According to DD-RSH-CAM, substitutional Sb on the Cd site (site 3 of 4) in MgCd2STe2 in Cm (1 out of 12) has a calculated largest Eg near the Fermi energy of 1.051 eV, a calculated highest occupied to lowest unoccupied eigenvalue gap of 1.051 eV, a net spin magnetisation per cell of 1 μ_B and a highest spin magnetic moment among all atomic sites of 0.471 μ_B.
Experimentally, undoped InGaO3 (β-Ga2O3 type, C2/m) has a band gap of 3.3 eV (approximate). According to r²SCAN, Pd substituting for In in hexagonal InGaO3 in P63/mmc (1 in 8) has a calculated largest Eg near the Fermi energy of 0.959 eV and a calculated highest occupied to lowest unoccupied eigenvalue gap of 0.745 eV.
In experiments on undoped BaSi2 (orthorhombic, BaSi2 type, Pnma), the band gap is 1.3 eV (300 K, indirect; one of two listed values). At the HSE level, substitutional Br on the Si site in cubic BaSi2 (1 out of 16) shows a calculated largest Eg near the Fermi energy of 0.204 eV and a calculated highest occupied to lowest unoccupied eigenvalue gap of 0.000 eV.
At the HISS+SOC level, a neutral Se vacancy (next to 3 Cd and 1 Hg) in Cd5HgS3Se3 in P3m1 (48-atom cell) shows a calculated largest Eg near the Fermi energy of 1.421 eV and a calculated highest occupied to lowest unoccupied eigenvalue gap of 1.421 eV.
At the RS-DDH level, a neutral Fr vacancy in FrSbO3 in P-1 (30-atom cell) shows a calculated largest Eg near the Fermi energy of 4.194 eV, a calculated highest occupied to lowest unoccupied eigenvalue gap of 4.194 eV, a net spin magnetisation per cell of 1 μ_B and a highest spin magnetic moment among all atomic sites of 0.594 μ_B.
At the HSE level, a neutral Tl-site vacancy in Tl2SeI4 in I4/mmm (periodic cell with 28 atoms) shows a calculated largest Eg near the Fermi energy of 1.807 eV, a net spin magnetisation per cell of 1 μ_B and a highest spin magnetic moment among all atomic sites of 0.068 μ_B.
According to GGA-PBEsol, Cd5HgS4Se2 in P3m1 has a calculated largest Eg near the Fermi energy of 0.317 eV and a calculated highest occupied to lowest unoccupied eigenvalue gap of 0.317 eV.
According to HSE, substitutional S on the O site (site 2 of 4) in Cd2SnSi2O8 in C2/m (1 out of 16) has a calculated largest Eg near the Fermi energy of 2.603 eV and a calculated highest occupied to lowest unoccupied eigenvalue gap of 2.603 eV.
According to mBJ, a neutral Fe-site vacancy in Mg2FeH6 in Fm-3m (periodic cell with 36 atoms) has a calculated largest Eg near the Fermi energy of 1.135 eV and a calculated highest occupied to lowest unoccupied eigenvalue gap of 0.984 eV.
According to r²SCAN, substitutional Rh on the Pt site (site 3 of 3) in a sheet of VPt3S2Se6 (dopant: Rh, 16.7%) has a calculated largest Eg near the Fermi energy of 0.290 eV and a calculated highest occupied to lowest unoccupied eigenvalue gap of 0.290 eV.
According to GGA-PBEsol, ordered Mg0.5Cd0.5S0.75Te0.25 in R3m has a calculated largest Eg near the Fermi energy of 0.440 eV and a calculated highest occupied to lowest unoccupied eigenvalue gap of 0.440 eV.
According to HSE, Sc substituting for La (site 4 of 4) in Ba3La4O9 in R3 (1 in 8) has a calculated largest Eg near the Fermi energy of 4.430 eV and a calculated highest occupied to lowest unoccupied eigenvalue gap of 4.430 eV.
Experiment gives undoped Ba2ZrTiO6 (alloy, Pm-3m) a band gap of 3.3 eV (diffuse reflectance). At the r²SCAN+rVV10 level, In substituting for Ti in Ba2ZrTiO6 in Fm-3m (1 in 4) (remark: doubtful) shows a calculated largest Eg near the Fermi energy of 2.696 eV.
According to HSE, ScBiO3 in P-1 has a calculated largest Eg near the Fermi energy of 3.273 eV and a calculated highest occupied to lowest unoccupied eigenvalue gap of 3.273 eV.
According to DD-r²SCANH, La3Y2LuO9 in P3m1 has a calculated largest Eg near the Fermi energy of 4.492 eV and a calculated highest occupied to lowest unoccupied eigenvalue gap of 4.492 eV.
At the MGGAC level, ordered K0.5Li0.5Br in Cmcm shows a calculated largest Eg near the Fermi energy of 6.141 eV and a calculated highest occupied to lowest unoccupied eigenvalue gap of 6.141 eV.
At the r²SCAN level, ordered CdSe0.25Te0.75 in Pc shows a calculated largest Eg near the Fermi energy of 0.934 eV and a calculated highest occupied to lowest unoccupied eigenvalue gap of 0.934 eV.
According to HSE, Ga substituting for N in PtN2 in Pa-3 (1 in 16) has a calculated largest Eg near the Fermi energy of 0.972 eV and a calculated highest occupied to lowest unoccupied eigenvalue gap of 0.000 eV.
At the HSE level, a neutral O-site vacancy in Ba5Bi2O2 in P4/mmm (periodic cell with 36 atoms) (remark: doubtful: the moment doesn't fit the electron count, so bands are partly filled on this k-mesh) shows a calculated largest Eg near the Fermi energy of 0.204 eV, a calculated highest occupied to lowest unoccupied eigenvalue gap of 0.000 eV, a net spin magnetisation per cell of 1.251 μ_B and a highest spin magnetic moment among all atomic sites of 0.029 μ_B.
At the GGA-PBEsol level, substitutional Cd on the Hg site (2-fold site) in Hg2OCl in P-1 (1 out of 16) shows a calculated largest Eg near the Fermi energy of 1.723 eV and a calculated highest occupied to lowest unoccupied eigenvalue gap of 1.723 eV.
At the HSE03 level, a neutral Te vacancy (site 2 of 5) in MgHg4Te5 in Cm (30-atom cell) shows a calculated largest Eg near the Fermi energy of 0.968 eV and a calculated highest occupied to lowest unoccupied eigenvalue gap of 0.968 eV.
Experiment gives undoped Ta2O5 (phase not stated) a band gap of 3.9 eV. According to HSE, substitutional Ge on the O site (site 1 of 3) in Ta2O5 in Pmmn (dopant: Ge, 5%) has a calculated largest Eg near the Fermi energy of 1.491 eV and a calculated highest occupied to lowest unoccupied eigenvalue gap of 1.251 eV.
According to rVV10, Ge8SSe7 in Pm has a calculated largest Eg near the Fermi energy of 0.867 eV and a calculated highest occupied to lowest unoccupied eigenvalue gap of 0.867 eV.
At the DD-PBE0 level, KTlPb2Br6 in R3 shows a calculated largest Eg near the Fermi energy of 3.839 eV and a calculated highest occupied to lowest unoccupied eigenvalue gap of 3.839 eV.
According to GGA-PBEsol, a neutral Al-site vacancy (next to 3 P and 1 Sb) in In3Al3P5Sb in Cm (periodic cell with 36 atoms) has a calculated largest Eg near the Fermi energy of 0.316 eV and a calculated highest occupied to lowest unoccupied eigenvalue gap of 0.000 eV.
According to HSE, substitutional Ba on the Sr site in SrCaHgP2 in Cmc21 (1 out of 6) has a calculated largest Eg near the Fermi energy of 1.151 eV and a calculated highest occupied to lowest unoccupied eigenvalue gap of 1.151 eV.
According to HSE, Mn substituting for Cu in Cu2ZnSiS2Se2 in C2 (1 in 8) (remark: doubtful: the moment doesn't fit the electron count, so bands are partly filled on this k-mesh) has a calculated largest Eg near the Fermi energy of 1.836 eV, a calculated highest occupied to lowest unoccupied eigenvalue gap of 0.000 eV, a net spin magnetisation per cell of 4.5 μ_B and a highest spin magnetic moment among all atomic sites of 4.084 μ_B.
When Y2O3 (Ia-3) is measured, the band gap is 5.6 eV (approximate). At the RS-DDH level, hexagonal Y2O3 in P-3m1 shows a calculated largest Eg near the Fermi energy of 6.274 eV and a calculated highest occupied to lowest unoccupied eigenvalue gap of 6.274 eV.
According to HSE, Cd2Zn4S3Se3 in P3m1 has a calculated largest Eg near the Fermi energy of 1.725 eV and a calculated highest occupied to lowest unoccupied eigenvalue gap of 1.725 eV.
At the evGW@r²SCAN level, ZnIn2SiO6 in R-3 shows a calculated largest Eg near the Fermi energy of 3.774 eV and a calculated highest occupied to lowest unoccupied eigenvalue gap of 3.774 eV.
In the lab, undoped GeO2 (amorphous) shows an optical gap of 5.6 eV (absorption edge, fused glass). According to CAM-B3LYP, substitutional Se on the Ge site in α-cristobalite GeO2 in P41212 (1 out of 8) has a calculated largest Eg near the Fermi energy of 7.360 eV and a calculated highest occupied to lowest unoccupied eigenvalue gap of 7.360 eV.
According to LC-ωPBE, MgV2O6 in C2/c has a calculated largest Eg near the Fermi energy of 9.995 eV and a calculated highest occupied to lowest unoccupied eigenvalue gap of 9.995 eV.